- Magnéli phase V4O7: r2SCAN+U volume per atom 10.1 Å³ per atom; vs observed: volume 10.04 Å³/atom (diffraction)
- lithium scandium molybdenum sulfide Li3Sc3Mo4S14 (#1): r2SCAN bulk modulus K 40 GPa
- B2 WMo(1 1 0) slab: r2SCAN surface formation energy 3.28 J/m²
- Sc4Se3S2(1 0 1) slab (#12): r2SCAN+rVV10 surface formation energy 0.69 J/m²
- Ti7MoN8 (Fm-3m), (100) surface: r2SCAN surface formation energy 1.42 J/m²
- intermetallic Pt3AuIn7Sn (#160): r2SCAN+rVV10 density ρ 10.74 g cm⁻³, signed distance to the hull of all other phases (positive above) 4 meV per atom, atomization energy per atom 4.19 eV per atom, electronic density of states at the Fermi level N(EF) 0.32 per eV per atom
- intermetallic Rb4Pd (#176): r2SCAN+rVV10 enthalpy of formation 0.12 eV per atom
- TaOsP (F-43m): r2SCAN enthalpy of formation -0.01 eV per atom
- ZnIn2GeN4 (#82): r2SCAN+rVV10 bulk modulus K 164 GPa
- KBaYMoO6 (#216), temperature: 900, bands: hse06, carriers: electrons, doping: 19: perturbation theory (r2SCAN) ε∞ used in AMSET 4.6
- intermetallic CsHf3Bi5 (#191), spin-orbit: if heavy: the Boltzmann equation for a metal (on r2SCAN's electron-phonon coupling, with PBEsol's spin-orbit correction) r2SCAN electron-phonon resistivity at room temperature, SOC-corrected where applicable 63.93 μΩ-cm, intrinsic (phonon-limited) resistivity along the easy transport direction at room temperature 43.04 μΩ-cm, resistivity anisotropy ρ_max/ρ_min 50.55, r2SCAN electron mean free path at room temperature, including any spin-orbit correction 3.8 nm, Drude momentum relaxation time of electrons at room temperature in r2SCAN, with any spin-orbit coupling correction included 6.6 fs, 300 K resistivity of 8-nm-wide square nanowires from r2SCAN, corrected for spin-orbit interaction where applicable 52.4 μΩ-cm
- SbAs3O6 (#7): r2SCAN modulus of rigidity (G) 10 GPa, Young's modulus E 25 GPa
- K3Ba4AgZr4Nb4O24 (#215), temperature: 300: HSE06 c-axis κl at room temperature obtained by solving the BTE at the HSE06 level 4.05 W/(m K)
- lanthanum magnesium nitride La7Mg2N8 (#164): PBEsol volume per atom 17.0 Å³ per atom
- orthorhombic-I ZrO2 (Pbca): r2SCAN bulk modulus K 225 GPa; vs observed: bulk modulus 220 GPa (orthorhombic-I, powder, isothermal, high-pressure phase, extrapolated to zero pressure, K' assumed 5, diamond anvil cell XRD)
- CaBeBCN (P4/mbm): r2SCAN calculated Eg (direct) 1.43 eV